DFT-PBE gives tetragonal MnFeCo3Ni3 in P-4m2, #115 a net magnetic moment μ of 1.48 Bohr magnetons per atom.

DFT-PBE gives cubic SrBaRu2O6 in Fm-3m, #225 (-1.5% (001) biaxial strain) (remark: doubtful) a net magnetic moment μ of 0.34 Bohr magnetons per atom.

DFT-PBE gives trigonal MnNiPI in P3m1, #156 (keeping the MnZnPI lattice) a net magnetic moment μ of 1.04 Bohr magnetons per atom.

DFT-PBE gives Fe2Ni in I4/mmm (+1.6% biaxial strain in the (001) plane, other dimensions held) a net magnetic moment μ of 1.94 Bohr magnetons per atom.

DFT-PBEsol gives monoclinic FeCo2NiB2 in Cm, #8 (-1% (010) biaxial strain) (remark: doubtful) a net magnetic moment μ of 0.58 Bohr magnetons per atom.

PBE+U predicts that CuZnV2O7 in C2 has a net magnetic moment μ of 0.09 Bohr magnetons per atom.

Measurements on Fe0.4Ni0.6 (alloy, Fm-3m) find a saturation moment per atom of 1.45 μB. DFT-PBE predicts that rhombohedral Fe2Ni3 in R-3m, #166 has a net magnetic moment μ of 1.37 Bohr magnetons per atom.

DFT-PBE gives cubic Cr3Ru3B in Fd-3m, #227 a net magnetic moment μ of 0.00 Bohr magnetons per atom.

DFT-PBEsol predicts that rhombohedral CuCdSn2O6 in R3, #146 has a net magnetic moment μ of 0.10 Bohr magnetons per atom.

DFT-PBEsol predicts that cubic Ti3Ag in Pm-3m, #221 (remark: doubtful: differences from other cells or methods may come from unequal k-meshes, smearings or other settings) has a net magnetic moment μ of 0.00 Bohr magnetons per atom.

DFT-PBEsol gives orthorhombic Mn2FeNi9 in Cmmm, #65 (+1% (001) biaxial strain) a net magnetic moment μ of 1.23 Bohr magnetons per atom.

PBE+U gives monoclinic NaMn4AgO8 in Pc, #7 a net magnetic moment μ of 1.00 Bohr magnetons per atom.

DFT-PBEsol gives CCTO (CaCu3Ti4O12) (+0.75% (111) biaxial strain) a net magnetic moment μ of 0.15 Bohr magnetons per atom.

DFT-PBE predicts that orthorhombic ZrFeH2 in Cmcm, #63 has a net magnetic moment μ of 0.00 Bohr magnetons per atom.

DFT (r2SCAN) predicts that rhombohedral CsNdTe2 in R-3m, #166 (remark: not the ground state) has a net magnetic moment μ of 0.75 Bohr magnetons per atom.

In the lab, unstrained Mn3SnC (cubic antiperovskite, Pm-3m) shows a saturation moment per atom of 0.234 μB (powder, 5 K, SQUID magnetization). LAK predicts that cubic Mn3SnC in Pm-3m, #221 (+2% (001) biaxial strain) has a net magnetic moment μ of 1.80 Bohr magnetons per atom.

DFT-PBEsol gives hexagonal FeSe in P63/mmc, #194 (uniaxial strain ε = -1.5% along [1-100]) a net magnetic moment μ of 0.89 Bohr magnetons per atom.

DFT-PBEsol gives Ni8CN in P4/mmm (spins alternating (100) planes) a net magnetic moment μ of 0.30 Bohr magnetons per atom.

PBE+U predicts that trigonal Cd2Mn2Nb2O9 in P-3c1, #165 has a net magnetic moment μ of 0.00 Bohr magnetons per atom.

DFT (r2SCAN) predicts that orthorhombic RbSrFeO3 in Cmce, #64 has a net magnetic moment μ of 0.00 Bohr magnetons per atom.

PBE+U predicts that orthorhombic Cs2Co2O3 in Pnma, #62 has a net magnetic moment μ of 0.00 Bohr magnetons per atom.

Experimentally, unstrained EuO (cubic, Fm-3m) has a saturation moment per atom of 3.5 μB. LAK gives rock-salt EuO (uniaxial strain ε = -1% along [111]) a net magnetic moment μ of 3.50 Bohr magnetons per atom.

DFT-PBE gives trigonal EuZn2CSe in P3m1, #156 (-3% biaxial strain in (0001), no Poisson relaxation) a net magnetic moment μ of 1.40 Bohr magnetons per atom.

WC predicts that trigonal CoAg2Cu5 in P3m1, #156 (under uniaxial strain of -2.25% in the [1-100] direction, other dimensions fixed) has a net magnetic moment μ of 0.20 Bohr magnetons per atom.